Calculated properties

We ran CHGNet 0.3.0 (machine-learned potential) on Na3TeF [Pm-3m] (pressurized to 6 GPa) and found that its volume is 17.9 Å³/atom.
We ran r²SCAN on Pd2In [Fd-3m] and found that its volume is 17.7 Å³/atom.
When Sn7C [Pmm2] (+1.5% uniaxial strain along [001]) is calculated with HSE06, the volume is 29.5 Å³/atom.
We ran GFN1-xTB (tight binding) on ZrSe3 (zirconium triselenide) [P2_1/m] and found that its volume is 22.0 Å³/atom. Experiment gives it a volume of 23.74 Å³/atom (diffraction).
We ran HSE03 on Cd2Pb2AsP2Sb [C2] and found that its volume is 30.0 Å³/atom.
When BaZn2GaGe [I-4m2] is calculated with r²SCAN, the volume is 21.9 Å³/atom.
When Sc5AlN6 [P2/m] is calculated with LDA, the volume is 10.4 Å³/atom.
When rutile tin dioxide (-3.6% equibiaxial strain in (100)) is calculated with r2SCAN+SOC, the volume is 11.7 Å³/atom. In the lab, unstrained SnO2 (P42/mnm) shows a volume of 11.91 Å³/atom (diffraction).
We ran rigid-ion Morse (force field) on Mg2ZnO3 [Cmc21] and found that its volume is 11.9 Å³/atom.
We ran vdW-DF3-opt1 on As4Se3 [R-3m] (at 3 GPa) and found that its volume is 21.2 Å³/atom.
When SrCuSi [P6_3/mmc] is calculated with LDA, the volume is 21.3 Å³/atom.
When TiMo2Ru [I4/mmm] is calculated with r²SCAN, the volume is 15.1 Å³/atom.
When Ti2TeSe5 [Pm] is calculated with HSE06+D3(BJ), the volume is 21.0 Å³/atom.
We ran SG4 on Al5P4Sb [Imm2] and found that its volume is 21.8 Å³/atom.
We ran HISS on Sc2Zn3Al [Cm] and found that its volume is 17.8 Å³/atom.
When Mg2ZnS2Te [Cmc21] is calculated with PET-OMAD-S+D3(BJ) (machine-learned potential), the volume is 23.5 Å³/atom.
When Ba4Hf3PbO12 [P4/mmm] is calculated with AM05, the volume is 14.6 Å³/atom.
When YWB4 [P6/mmm] is calculated with SCAN, the volume is 10.0 Å³/atom.
We ran PBEsol+U on Ca2ZrMnO6 [Fm-3m] (remark: not the ground state) and found that its volume is 11.9 Å³/atom.
When AsOCl (arsenic oxychloride) [P4/nmm] is calculated with BLYP+D3, the volume is 17.1 Å³/atom.
We ran PBEsol on La2TaNb3Rh4 [C222] and found that its volume is 20.5 Å³/atom.
We ran LDA on rhombohedral Sb2Te3 [R-3m] and found that its volume is 30.9 Å³/atom. As measured, it has a volume of 31.97 Å³/atom (302 K, diffraction).
We ran EAM (force field) on cubic zirconium trialuminide and found that its volume is 18.4 Å³/atom. Experimentally, ZrAl3 (I4/mmm) has a volume of 17.34 Å³/atom (diffraction).
We ran HSE06 on K2Na2SiO4 [C2/m] and found that its volume is 13.6 Å³/atom.